Simulation summary

Compound; Space group; System; Functional; Remark; Calculated band gap [eV]; lab value
cubic K3Sb; -; (110)-oriented surface, film thickness 17.4 Å; hybrid DFT (HSE06); doubtful: the cells may differ in a second way, such as a distortion that only some of them made, so their differences needn't come from the stated change; 1.02; K3Sb (cubic, Fm-3m): band gap 1.4 eV (p-type)
Hf1 Si2 Zr1; -; (100)-oriented film, ~11 Å thick, indexed on the ordered crystal's axes, outermost Zr replaced by Ti; DFT-PBE; -; 0.00; -
Ta2O5; Cmmm; (010) surface, 13.0 Å film; DFT (r2SCAN); -; 1.38; bulk Ta2O5 (phase not stated): band gap 3.9 eV
Al1 In2 P2 Sb1; Imm2, no. 44; (010)-oriented surface, film thickness 8.5 Å; PW91; -; 0.60; -
Ca1 Cu3 Zn2; Cmmm, no. 65; -; DFT (r2SCAN); -; 0.00; -
Ge1 Si5 W3; Fmm2, no. 42; (100)-oriented surface, film thickness 4.6 Å; DFT-PBEsol; -; 0.00; -
hexagonal diamond (C); -; (10-10)-oriented surface, H-terminated 17.4 Å slab; PBE0@PBE; -; 3.22; bulk C (diamond, Fd-3m): band gap 5.4 eV (298 K)
Bi1 K1 Mg1; -; (100)-oriented film, ~7 Å thick, indexed on the ordered crystal's axes, outermost K replaced by In; DFT-PBEsol; -; 0.17; -
Hf2 S2 Se1 Te1; -; 2D sheet; RPBE; doubtful: the gap is so narrow that the bands may be crossed or inverted; 0.06; -
InGaSSe; R3m; sheet, 4 layers; HSE03; -; 1.44; -
Ba3 O9 Ti2 Zr1; P-3m1, no. 164; -; DFT-PBEsol; -; 2.13; -
Al2 P1 Sb1; R3m, no. 160; (11-20)-oriented surface, film thickness 10.3 Å; rSCAN; -; 0.60; -
AlB2-type CaGa2; -; (11-20)-oriented surface, film thickness 4.3 Å; DFT (r2SCAN); -; 0.00; -
Al2 S3; R-3c, no. 167; (0001)-oriented surface, film thickness 8.2 Å; PBE0@PBE; -; 4.09; bulk Al2 S3 (α, P61): band gap 4.1 eV (300 K)
orthorhombic GeSe; -; -; DFT (LDA); -; 0.57; band gap 1.2 eV (optical)
Bi2 Sb2 Se3 Te3; Pm, no. 6; 2D sheet, 1-layer; HSE06@PBE; -; 1.18; -
Cd1 O2 Zn1; R3m, no. 160; (11-20)-oriented surface, film thickness 3.4 Å; DFT-PBE; -; 1.53; -
Ni1 Pt1 Ru2; P4mm, no. 99; (110)-oriented surface, film thickness 3.8 Å; DFT-PBEsol; -; 0.00; -
cubic SrF2; Fm-3m, no. 225; (311)-oriented surface, film thickness 5.3 Å; r²SCAN+D3(BJ)-ATM; -; 5.57; -
PdAu; P2/m; -; DFT-PBEsol; -; 0.00; -
zincblende SiGe; -; (110)-oriented surface, H-terminated 5.9 Å slab; HSEsol; -; 2.15; Si0.5Ge0.5 (alloy, amorphous): optical gap 1.43 eV (film, hydrogenated a-Si,Ge:H, about 50 at.% Ge, magnetron sputtered, Tauc plot)
wurtzite CdSe; P63mc; (10-10) surface, 11.2 Å film; HSE06@PBE; -; 1.92; bulk CdSe (α, P63mc): band gap 1.74 eV (298 K)
zincblende GaN; -; (110)-oriented surface, film thickness 9.7 Å; DFT-PBEsol; -; 1.43; bulk GaN (zincblende, F-43m): band gap 3.3 eV (direct)
Cd1 Ge1 O3; R-3c, no. 167; (11-20)-oriented surface, film thickness 5.3 Å; DFT (r2SCAN); -; 1.72; -